Mg2Zn3SSe4 (R3m), -1.6% biaxial strain in the (10-10) plane
functional: PBE0
computed direct band gap: 3.313 eV
energy difference ΔE with respect to the unstrained lattice: 3.895 meV per atom
mean in-plane stress (negative in compression): -1.659 GPa

Rb2SrCd2S4 (C2/m, No. 12), (001)-plane biaxial strain: +2%, cell clamped out of plane
functional: PET-OMAD-S (machine-learned potential)
energy difference ΔE with respect to the unstrained lattice: 4.530 meV per atom
mean in-plane stress (negative in compression): 1.247 GPa

Ti3Mo (P4/nmm, No. 129)
functional: r2SCAN+SOC
remark: doubtful
DOS within ~0.2 eV of E_F: 1.726 states/eV per atom

Cu3AsSe4 (I-42m)
functional: MACE-MPA-0 (machine-learned potential)
formation energy from the elements: -0.15 eV atom⁻¹
experiment: formation enthalpy = -150 kJ/mol (at 298 K, by electromotive force measurements)